{"compound": "YNiO(BO₃)", "space_group": "P1, triclinic", "method": "r2SCAN+U", "highest magnetic moment on any atom [μB]": 1.66, "saturation magnetisation μ_0M_s [T]": 0.00, "E(lowest non-FM order) − E(FM) [meV per magnetic atom]": -78}
{"compound": "Li3Fe2IrAs3", "space_group": "Pmmn", "method": "r2SCAN meta-GGA", "highest magnetic moment on any atom [μB]": 2.79, "saturation magnetisation μ_0M_s [T]": 0.00, "magnitude of the spin polarisation P at the Fermi energy [%]": 0.00, "E(lowest non-FM order) − E(FM) [meV per magnetic atom]": -112}
{"compound": "CrTcO₄", "space_group": "I4₁md, tetragonal", "method": "r2SCAN meta-GGA", "highest magnetic moment on any atom [μB]": 2.20, "saturation magnetisation μ_0M_s [T]": 0.00, "E(lowest non-FM order) − E(FM) [meV per magnetic atom]": -39}
{"compound": "BiRu2O5", "space_group": "Pnma", "method": "r2SCAN+rVV10", "highest magnetic moment on any atom [μB]": 0.13, "saturation magnetisation μ_0M_s [T]": 0.00, "magnitude of the spin polarisation P at the Fermi energy [%]": 0.00}
{"compound": "Mg₃Co₂Ru", "space_group": "P3̄m1, trigonal", "method": "DFT (PBEsol)", "highest magnetic moment on any atom [μB]": 1.21, "saturation magnetisation μ_0M_s [T]": 0.00, "magnitude of the spin polarisation P at the Fermi energy [%]": 0.00, "E(lowest non-FM order) − E(FM) [meV per magnetic atom]": -14}
{"compound": "Th₂PaAuAs₂", "space_group": "P3̄m1, trigonal", "method": "r2SCAN+rVV10", "remark": "the magnetic order is undecided", "highest magnetic moment on any atom [μB]": 0.57, "saturation magnetisation μ_0M_s [T]": 0.00, "magnitude of the spin polarisation P at the Fermi energy [%]": 0.00, "E(lowest non-FM order) − E(FM) [meV per magnetic atom]": -4}
{"compound": "Y₂CoSe₂F₄", "space_group": "R3m, rhombohedral", "method": "r2SCAN+rVV10", "highest magnetic moment on any atom [μB]": 2.31, "saturation magnetisation μ_0M_s [T]": 0.00, "E(lowest non-FM order) − E(FM) [meV per magnetic atom]": -43}
{"compound": "Cr₂TeO₆", "space_group": "P3̄1m, trigonal", "method": "r2SCAN+rVV10", "highest magnetic moment on any atom [μB]": 2.28, "saturation magnetisation μ_0M_s [T]": 0.00, "E(lowest non-FM order) − E(FM) [meV per magnetic atom]": -168.3, "lab value": "Cr2TeO6 (P42/mnm): ordered moment 2.45 μB (for Cr, 4.2 K)"}
{"compound": "SrCoMnN₂", "space_group": "P4₂/mmc, tetragonal", "method": "r2SCAN meta-GGA", "highest magnetic moment on any atom [μB]": 2.96, "saturation magnetisation μ_0M_s [T]": 0.37, "magnitude of the spin polarisation P at the Fermi energy [%]": 86}
{"compound": "Cu₂Mg₂O₃", "space_group": "Pmn2₁, orthorhombic", "method": "r2SCAN meta-GGA", "highest magnetic moment on any atom [μB]": 0.57, "saturation magnetisation μ_0M_s [T]": 0.00, "magnitude of the spin polarisation P at the Fermi energy [%]": 0.00, "E(lowest non-FM order) − E(FM) [meV per magnetic atom]": -92}
{"compound": "FeAlO3", "space_group": "R3c", "method": "r2SCAN meta-GGA", "highest magnetic moment on any atom [μB]": 3.77, "saturation magnetisation μ_0M_s [T]": 0.00, "E(lowest non-FM order) − E(FM) [meV per magnetic atom]": -213, "lab value": "FeAlO3 (orthorhombic, Pna21): saturation moment per atom 0.08 μB (powder, approximate, spontaneous magnetization per Fe)"}
{"compound": "Cu3RuO5", "space_group": "P2/m", "method": "r2SCAN meta-GGA", "remark": "the magnetic order is undecided", "highest magnetic moment on any atom [μB]": 0.86, "saturation magnetisation μ_0M_s [T]": 0.00}
{"compound": "K4MgTi3S8", "space_group": "R-3m", "method": "r2SCAN meta-GGA", "remark": "the magnetic order is undecided", "highest magnetic moment on any atom [μB]": 0.54, "saturation magnetisation μ_0M_s [T]": 0.07, "magnitude of the spin polarisation P at the Fermi energy [%]": 100, "E(lowest non-FM order) − E(FM) [meV per magnetic atom]": 0.0}
{"compound": "MoCrB4", "space_group": "P3m1", "method": "r2SCAN meta-GGA", "highest magnetic moment on any atom [μB]": 2.28, "saturation magnetisation μ_0M_s [T]": 0.01, "magnitude of the spin polarisation P at the Fermi energy [%]": 19, "E(lowest non-FM order) − E(FM) [meV per magnetic atom]": -23}
{"compound": "NbMoMn₄InSn", "space_group": "P4/mmm, tetragonal", "method": "r2SCAN meta-GGA", "highest magnetic moment on any atom [μB]": 3.59, "saturation magnetisation μ_0M_s [T]": 0.99, "magnitude of the spin polarisation P at the Fermi energy [%]": 40}
{"compound": "CrHfNSe₂", "space_group": "P3̄m1, trigonal", "method": "r2SCAN+rVV10", "remark": "the magnetic order is undecided", "highest magnetic moment on any atom [μB]": 2.91, "saturation magnetisation μ_0M_s [T]": 0.40, "E(lowest non-FM order) − E(FM) [meV per magnetic atom]": 0.0}
{"compound": "Fe₂Nb₄O₁₃", "space_group": "C2/m, monoclinic", "method": "HSE06 hybrid DFT", "highest magnetic moment on any atom [μB]": 3.72, "saturation magnetisation μ_0M_s [T]": 0.00, "E(lowest non-FM order) − E(FM) [meV per magnetic atom]": -208}
{"compound": "Cr₂ReO₆", "space_group": "P4₂/mnm, tetragonal", "method": "r2SCAN meta-GGA", "remark": "the magnetic order is undecided", "highest magnetic moment on any atom [μB]": 2.36, "saturation magnetisation μ_0M_s [T]": 0.00, "E(lowest non-FM order) − E(FM) [meV per magnetic atom]": -1, "lab value": "ordered moment 1.63 μB (for Cr, 2 K, neutron powder diffraction)"}
{"compound": "Cr₃AlC₂", "space_group": "P6₃/mmc, hexagonal", "method": "r2SCAN meta-GGA", "highest magnetic moment on any atom [μB]": 1.80, "saturation magnetisation μ_0M_s [T]": 0.42, "magnitude of the spin polarisation P at the Fermi energy [%]": 8, "E(lowest non-FM order) − E(FM) [meV per magnetic atom]": -30}
{"compound": "Sr₂RuNbO₆", "space_group": "I4₁22, tetragonal", "method": "r2SCAN meta-GGA", "remark": "the magnetic order is undecided", "highest magnetic moment on any atom [μB]": 0.61, "saturation magnetisation μ_0M_s [T]": 0.09, "magnitude of the spin polarisation P at the Fermi energy [%]": 100, "E(lowest non-FM order) − E(FM) [meV per magnetic atom]": 2.2}
{"compound": "Co₂Ga₃", "space_group": "I4/mmm, tetragonal", "method": "r2SCAN meta-GGA", "remark": "the magnetic order is undecided", "highest magnetic moment on any atom [μB]": 2.14, "saturation magnetisation μ_0M_s [T]": 0.27, "magnitude of the spin polarisation P at the Fermi energy [%]": 22, "E(lowest non-FM order) − E(FM) [meV per magnetic atom]": 0.0}
{"compound": "L21 Pd₂MnAl", "method": "r2SCAN meta-GGA", "remark": "the magnetic order is undecided", "highest magnetic moment on any atom [μB]": 4.07, "saturation magnetisation μ_0M_s [T]": 0.88, "magnitude of the spin polarisation P at the Fermi energy [%]": 19, "E(lowest non-FM order) − E(FM) [meV per magnetic atom]": 1, "lab value": "Pd2MnAl (cubic, Pm-3m): ordered moment 4.4 μB (for Mn, 4.2 K)"}
{"compound": "MnV₁₁N₆H₂", "space_group": "Imm2, orthorhombic", "method": "r2SCAN meta-GGA", "highest magnetic moment on any atom [μB]": 2.72, "saturation magnetisation μ_0M_s [T]": 0.01, "magnitude of the spin polarisation P at the Fermi energy [%]": 5}
{"compound": "CuZnV2O6", "space_group": "P-1", "method": "r2SCAN+U", "highest magnetic moment on any atom [μB]": 1.48, "saturation magnetisation μ_0M_s [T]": 0.00, "E(lowest non-FM order) − E(FM) [meV per magnetic atom]": -5}